compound  symmetry  system  expt.  method  remark  result
Ba1 La1 Mg1 O6 Sb1  Pc  (100) facet  -  DFT-r2SCAN  -  surface energy 1.4 J/m²
Ge1 Mn2 O6  P-31m  -  -  DFT-r2SCAN  -  magnetic moment 0.0 μB/atom
Hg2 N7 Nb8  P-3m1  (0001) facet, slab: large  -  RPBE  -  RPBE ΔE_ads(*O) 2.30 eV
Co4 Fe3 Mn2 Pd9  P4/mmm  -  -  DFT-r2SCAN  the magnetic order is undecided  largest site-resolved magnetic moment 3.73 μB; net magnetization 1.29 T; Fermi-level spin polarization magnitude 57 %; lowest energy among non-FM spin configurations, referenced to FM 2 meV per magnetic atom
Co2 Si3 Y1  P-3m1  -  -  DFT-r2SCAN  -  cell volume per atom 14 A^3/atom
As1 B1  R3m  -  As1 B1 (F-43m): volume 13.63 Å³/atom (diffraction)  HSE06+D3  -  cell volume per atom 13 A^3/atom
Cr2 Ge3 Ti3  P63/mcm  (10-11) facet  -  DFT-r2SCAN  -  surface energy 1.8 J/m²
Mg5 O36 Sn1 V12  C2/m  -  -  DFT-r2SCAN  -  cell volume per atom 11 A^3/atom